formula & space group & case & functional & remark & volume [Å³/atom] & expt. \\
\hline
Rb3ClBr2 & P-3m1 & - & DFT (LDA) & - & 36 & - \\
TiSn3SSe7 & P3m1, No. 156 & (0001) in-plane biaxial strain of -0.75% & HSE06+D3 & - & 25 & - \\
Sr2Ti2As2OF2 & I4/mmm & - & DFT-PBEsol & - & 17 & - \\
ordered Zn0.25Mg0.75S & P-43m, No. 215 & - & WC & - & 25 & - \\
CoNi & R-3m, No. 166 & 9 GPa & DFT-PBEsol & - & 10 & - \\
ordered Ta1.5Nb0.5WAg & Pmm2, No. 25 & - & DFT (r2SCAN) & - & 17 & - \\
Fe2PtAl3 & P4/mmm, No. 123 & - & DFT (r2SCAN) & - & 12 & - \\
PuNTe & P4/nmm, No. 129 & (001) in-plane biaxial strain of +3% & DFT-PBEsol & - & 19 & - \\
MnVSe3 & P21/m, No. 11 & (001) in-plane biaxial strain of +1.5% & r²SCAN+rVV10 & - & 21 & - \\
C3H6CrN2O6 & P21/m, No. 11 & (001) in-plane biaxial strain of -2.25% & rVV10 & doubtful: the cell isn't fully relaxed & 10 & - \\
B5AlSb3As3 & P3m1 & - & MACE-MPA-0 (machine-learned potential) & - & 17 & - \\
CsIn2P & I41/amd, No. 141 & - & DFT (r2SCAN) & - & 47 & - \\
A15 Nb3Al & Pm-3n, No. 223 & uniaxially strained by -0.5% along [001] & r²SCAN+SOC & - & 17 & - \\
Sn3PbTe4 & Pm-3m, No. 221 & 6 GPa & MS1 & - & 29 & - \\
Ba4Zn2N2AsP & Pm, No. 6 & - & MACE-MPA-0+D3(BJ) (machine-learned potential) & - & 25 & - \\
PbRuO3 & P21/m, No. 11 & - & SCAN+rVV10 & - & 13 & - \\
TaW2BC & Pmc21, No. 26 & - & DFT-PBEsol & - & 12 & - \\
TiMoCo5Pt & Pmm2, No. 25 & - & HSEsol & - & 11 & - \\
CsBe4P3 & P4/mmm, No. 123 & - & mBEEF & - & 17 & - \\
K2BaMnV2O8 & P-3m1, No. 164 & - & hybrid DFT (HSE06) & - & 15 & volume 15.02 Å³/atom (293 K, diffraction) \\
TiTa5Al2 & P-4m2 & - & AM05 & - & 17 & - \\
InGa2AlP2N2 & P2 & - & PET-MAD-S 1.6 (machine-learned potential) & - & 16 & - \\
Sn3Pb3S2Te4 & Pm, No. 6 & uniaxially strained by -0.5% along [100] & DFT-PBEsol & - & 30 & - \\
ScMnGe & P4/nmm, No. 129 & - & HISS & - & 18 & - \\
OsCuO3 & R-3, No. 148 & - & DFT-PBEsol & - & 10 & - \\
KAg3CdC6N6 & P312 & - & DFT (r2SCAN) & doubtful: it relaxed to a cell whose proportions differ from the given one's by over 8% & 20 & - \\
TaW4Ru4 & I4/mmm, No. 139 & - & DFT (r2SCAN) & - & 15 & - \\
PbF4 & C2/c, No. 15 & - & CHGNet 0.3.0+D3(BJ) (machine-learned potential) & - & 13 & PbF4 (I4/mmm): volume 14.48 Å³/atom (diffraction) \\
Ba2TiSnO6 & P4/mmm, No. 123 & - & DFT (r2SCAN) & - & 13 & - \\
Na3Ba3As2Bi & P-62m & at 3 GPa & vdW-DF3-opt2 & - & 29 & - \\
ordered In0.5Al0.5Sb & P3m1, No. 156 & - & hybrid DFT (HSE06) & - & 32 & - \\
Y2Ru2O7 & Fd-3m, No. 227 & - & PET-OMat-S (machine-learned potential) & - & 12 & - \\